Simulation summary

- MgO (space group Fm-3m): DFT-HSE06 calculated least direct gap 6.54 eV [expt.: band gap = 7.8 eV]
- Ba2Bi2O2Se3 (space group C2/m): r2SCAN, of the electrons alone, at long wavelengths refractive index 2.816, birefringence 1.037
- K2NbO2N (space group Cmc21): r2SCAN+rVV10 density 3.03 g/cm³, cohesive energy 5.13 eV/atom
- CdInLiMg (space group F-43m): DFT-r2SCAN energy above competing phases 32 meV/atom, states at Fermi level 0.29 per eV per atom
- Cl5CsHg2 (space group I4/mcm): DD-r2SCANH with spin-orbit coupling excess of the least direct gap over the band gap by DD-r2SCANH 0.00 eV
- CrS6Sn2Tl (space group P-31m): r2SCAN+rVV10 net magnetic moment 0.0 μB per atom
- Cu2GaNiO6 (space group R3): r2SCAN+U (remark: the magnetic order is undecided) largest atomic moment 1.24 μB, magnetisation 0.12 T, size of the spin polarisation at Fermi level 100 %
- ClH2LaSe2 (space group P2_1/m): DFT-HSE06 calculated band gap 3.1 eV
- Rb3SeS2 (space group P-62m): r2SCAN+rVV10 volume 35 Å³ per atom
- O2Sb2Se3Sr2 (space group C2/m): DFT-r2SCAN mean mass of the heavier carrier 0.37 mₑ
- CdLaPd (space group P-62m): DFT-r2SCAN volume 24 Å³ per atom
- TiRh5Ir4 (space group C2/m): DFT-r2SCAN density 15.78 g/cm³, energy above competing phases 10 meV/atom, cohesive energy 6.35 eV/atom, states at Fermi level 0.81 per eV per atom
- AuGaMg (space group P-62m): r2SCAN, from the optical spectrum plasma energy of the free electrons 5.90 eV
- genthelvite (Be3O12SSi3Zn4): DFT-HSE06 calculated least direct gap 5.90 eV
- AgS3ScZn (space group R3m): a switching path (energies and Berry phases in r2SCAN) ideal switching field 21.8 MV/cm
- B2Li7 (space group Cmmm): DFT-r2SCAN formation energy -0.1 eV per atom
- SrAcTl2 (space group Fm-3m): DFT-PBE density 8.53 g/cm³, energy above competing phases -1 meV/atom, cohesive energy 2.72 eV/atom, states at Fermi level 0.94 per eV per atom
- CuAlGe2As4 (space group I-4): r2SCAN+rVV10 formation energy -0.2 eV per atom
- Ga2In2P2Rb (space group Immm): DFT-PBEsol lowest optical vibration at Γ 27 cm⁻¹, highest vibration at Γ, without the longitudinal shift 355 cm⁻¹, frequency of Rb in step with its own copies 38 cm⁻¹
- Ti2Tc (space group I4/mmm): phonons alone in r2SCAN, at 300 K mean free path of electrons at 300 K in r2SCAN 2.1 nm
- CsH5NaRh (space group Pmm2): DFT-r2SCAN volume 15 Å³ per atom
- BrCaGa (space group P4/nmm): r2SCAN+rVV10 formation energy -1.2 eV per atom
- As2CuY (space group P4/nmm): DFT-r2SCAN calculated band gap 0.0 eV
- Al3InP4 (space group R3m): r2SCAN+rVV10 mean electron effective mass 0.35 electron masses